Simulation summary

| formula | symmetry | system | method | remark | result | expt. |
|---|---|---|---|---|---|---|
| Sc2GaAlO6 | P-6m2 | - | B3LYP | - | calculated direct band gap 5.514 eV | - |
| Pb2LaTaO6 | Pmm2 | - | HSE06 | - | calculated bandgap energy 2.83 eV | - |
| Pb3SnSeTe3 | P4/mmm | - | GFN1-xTB (tight binding) | - | atomic volume 27.9 Å^3/atom | - |
| marcasite-type RuAs2 | Pnnm | +3% biaxial strain in the (001) plane | PBE | without LO-TO splitting | maximum zone-center phonon frequency (no LO-TO splitting) 266 cm⁻¹ | - |
| MgZnCl4 | P2/m | on the lattice of MgCdCl4 | PBE+D3(BJ) | - | frequency of the lowest Γ-point optical mode (negative values denote imaginary frequencies) 84.00 cm⁻¹; mean electronic dielectric constant ε_∞ 3.081; directionally averaged long-wavelength refractive index 1.755 | - |
| ZnIn2GeO6 | P-6m2 | - | r²SCAN | - | E_f -1.67 eV per atom | - |
| Na2InAl | F-43m | - | SevenNet-l3i5 (machine-learned potential) | - | speed of sound (longitudinal, polycrystalline) 3.478 km s⁻¹; transverse acoustic velocity v_T in polycrystalline form 1.593 km s⁻¹; elastic-constant Debye temperature T_D 186.5 K | - |
| Ga2Se3 | P6122 | - | PBEsol | - | atomic volume 24.6 Å^3/atom | Ga2Se3 (Cc): volume = 24.56 Å³/atom (diffraction) |
| Mn3Co6Al2Sb | P-3m1 | - | PBEsol | - | net magnetic moment μ 1.17 μB per atom | - |
| Al5Sb4As | I-4 | - | r²SCAN | - | E_f -0.33 eV per atom | - |
| Fe3Co2Pt | P-3m1 | +2.25% shear strain between [11-20] and [0001] | PBEsol | - | average DOS within approximately ±0.2 eV of the Fermi level 1.042 states/eV per atom; electron spin polarization in an energy window around E_F -72.98 %; highest spin magnetic moment among all atomic sites 2.740 μB; total energy per atom referenced to zero strain 0.433 meV/atom; shear stress τ 0.552 GPa | - |
| MgCu3O4 | P-43m | at 16 GPa | LDA | doubtful | atomic volume 10.1 Å^3/atom | - |
| MnBi2Te4 | - | sheet, +0.8% biaxial strain in its plane | PBEsol | - | highest spin magnetic moment among all atomic sites 4.060 μB; total energy per atom referenced to zero strain 0.648 meV/atom; mean in-plane 2D stress (positive = tensile) 0.753 N/m | - |
| Sr2ZrSnO6 | Pmm2 | - | PBE | doubtful | directionally averaged hole effective mass (harmonic mean) 1.394 m₀ | - |
| In3O4 | Fd-3m | - | PBE | - | atomic volume 14.8 Å^3/atom | - |
| Si5Ge2Sn3 | R3m | -4.5% biaxial strain in the (0001) plane, other dimensions held | PBE | doubtful | average DOS within approximately ±0.2 eV of the Fermi level 0.211 states/eV per atom | - |
| 2H β-GaSe | - | -2.4% biaxial strain in the (0001) plane | PBE+D3(BJ) | - | cell length a 3.687 angstrom; unit cell dimension c 16.16 angstrom; density 5.193 g cm⁻³; average nearest-neighbor distance 2.453 angstrom; shortest Ga–neighbor distance in the first coordination shell 2.447 angstrom; first-shell Ga bond distance (max.) 2.458 angstrom | unstrained GaSe (hexagonal, P63/mmc): density = 5.03 g/cm³; unstrained GaSe (β, P63/mmc): a = 3.75 Å |
| Ni8GeSi7 | Cm | -0.8% biaxial strain in the (001) plane | r²SCAN | - | first-shell Ge bond distance (max.) 2.693 angstrom; perpendicular strain ε_⊥ along the (001) normal 0.696 % | - |
| VS2 | - | free-standing 2D crystal, -2.4% biaxial strain in its plane | PW91 | - | vacuum work function 5.49 eV | - |
| ScGaO3 | Cm | - | PBEsol | - | atomic volume 11.1 Å^3/atom | - |
| bct Sn | I4/mmm | - | PET-OMat-S (machine-learned potential) | - | elastic modulus C44 4.03 GPa; Poisson's ratio (Voigt–Reuss–Hill average) 0.429; speed of sound (longitudinal, polycrystalline) 2.891 km s⁻¹; transverse acoustic velocity v_T in polycrystalline form 1.019 km s⁻¹; elastic-constant Debye temperature T_D 113.7 K | Sn (I41/amd): longitudinal speed of sound = 3380 m/s (293 K), transverse speed of sound = 1594 m/s, or 1.594 km/s (293 K); Sn (beta (white tin), I41/amd): Poisson's ratio = 0.33; Sn (phase not stated): Debye temperature = 200 K (low-temperature limit) |
| InGa3Se3S | P3m1 | -1.2% biaxial strain in the (0001) plane | PBE+D3(BJ) | - | cell length a 3.748 angstrom; unit cell dimension c 16.14 angstrom; density 5.014 g cm⁻³; average nearest-neighbor distance 2.472 angstrom; shortest Ga–neighbor distance in the first coordination shell 2.442 angstrom; first-shell Ga bond distance (max.) 2.621 angstrom | - |
| Bi2Sb2STe5 | Pm | +1.5% uniaxial strain along [100] | PBE+D3(BJ) | - | calculated bandgap energy 0.19 eV | - |
| InGaTe2 | I222 | -0.8% biaxial strain in the (001) plane | PBE | - | atomic volume 31.0 Å^3/atom | - |
| AuCuInBi | P3m1 | - | PBEsol | doubtful | mean magnitude of the group velocity on the Fermi surface 10.48 10⁵ m/s | - |
| AgCrSSe | R3m | +1.5% uniaxial strain along [0001] | LDA+U | - | highest spin magnetic moment among all atomic sites 3.219 μB | - |
| MnO2 | Pnnm | - | PBEsol | - | atomic volume 9.0 Å^3/atom | MnO2 (P42/mnm): volume = 9.24 Å³/atom (diffraction) |
| W10GeSi5 | Fmm2 | - | PBEsol | - | atomic volume 14.3 Å^3/atom | - |
| SnZn2Te3 | P3m1 | at 2 GPa | PBE | - | atomic volume 32.3 Å^3/atom | - |
| PtS2 | - | free-standing 2D crystal | PBEsol | - | conduction band minimum below the vacuum level 4.59 eV | - |
| ScTlSe2 | R-3m | -3.6% uniaxial strain along [0001], other dimensions held | PET-OMat-S (machine-learned potential) | - | total energy per atom referenced to zero strain 9.003 meV/atom; uniaxial stress σ (positive in tension) -3.102 GPa | - |
| Hf3CoAu5 | R-3 | - | PBE | - | E_f -0.41 eV per atom | - |